PtNiGe [Pmmn], (100) surface, 7.0 Å film / r²SCAN / D(E) averaged from about 0.2 eV below to about 0.2 eV above E$_{F}$: 0.657 states/eV per atom
AsI$_{3}$ [#148] / PBE+D3(BJ) / atomic volume: 36.2 Å³/atom; vs measured: volume = 40.19 Å³/atom (diffraction)
indium aluminum arsenide (InAlAs$_{2}$) [#156] / GGA-PBEsol / ρ: 4.755 g/cm³ / mean nearest-neighbour distance: 2.511 angstrom / lattice parameter along the a axis: 4.148 angstrom / lattice constant c: 27.34 angstrom / mean bond length at the As site for 4-fold coordination: 2.550 angstrom
tetragonal perovskite BaTiO$_{3}$, neutral barium monovacancy, simulation box of 30 atoms / GGA-PBE / mean outward relaxation of the nearest neighbours around the defect: 0.043 angstrom / largest atomic shift in the host crystal: 0.094 angstrom
CoC$_{2}$N$_{2}$S$_{2}$ [#12], 2D slab, 2-layer slab / HSEsol / largest local spin magnetic moment μ$_{spin}$: 0.888 μ_B
Al$_{2}$BN$_{3}$, 2D slab / PBE+D4 (remark: doubtful: the cell and its end members may not have kept one structure) / mixing energy relative to isostructural BN and AlN sheets: 107.1 meV per atom
hafnium zirconium sulfide (HfZrS$_{4}$) [#12], 2D slab, 2-layer slab / DFT-LDA / ionization potential (IP): 6.29 eV
Ge$_{2}$Si$_{7}$C [#8], neutral antisite germanium on the silicon sublattice (site 5 of 7), 30-atom cell, chemical potentials of the pure elements / PET-OMat-S (machine-learned potential) / formation enthalpy: 0.16 eV
intermetallic Zr$_{2}$IrAuSn$_{2}$ [#160], iron substituting for iridium, site fraction 1/4 / r²SCAN+rVV10 / cell spin magnetic moment: 1 μ_B / largest local spin magnetic moment μ$_{spin}$: 1.681 μ_B
(110)-oriented intermetallic ScZrCu$_{2}$ surface [#123], 4.5 Å slab / GGA-PBEsol / mean nearest-neighbour distance: 2.577 angstrom / extent of the slab's atomic coordinates along the surface normal: 2.547 angstrom / minimum atomic pair distance r$_{min}$: 2.567 angstrom
InAlSb2 [R3m], (11-20) surface, 6.7 Å film / GGA-PBEsol / conduction band minimum below the vacuum level: 4.74 eV
(001)-oriented orthorhombic SrRuO$_{3}$ surface, 8.3 Å slab / GGA-PBE / E$_{surf}$: 1.06 J/m^2
Cu$_{2}$Mn$_{2}$AsSb [#99], neutral arsenic monovacancy, simulation box of 24 atoms / GGA-PBEsol / mean outward relaxation of the nearest neighbours around the defect: -0.266 angstrom / largest atomic shift in the host crystal: 1.980 angstrom
calcium magnesium silicide (CaMgSi) [#62], (010) facet, 8.8 Å slab / GGA-PBE / conduction band minimum below the vacuum level: 2.51 eV
cadmium zinc sulfide (Cd$_{3}$Zn$_{2}$S$_{5}$) [#8], (010) facet, 8.1 Å slab / HSEsol / computed energy gap: 2.82 eV
(11-20)-oriented Al$_{2}$CTe surface [#160], 7.2 Å slab / r²SCAN / conduction band minimum below the vacuum level: 3.70 eV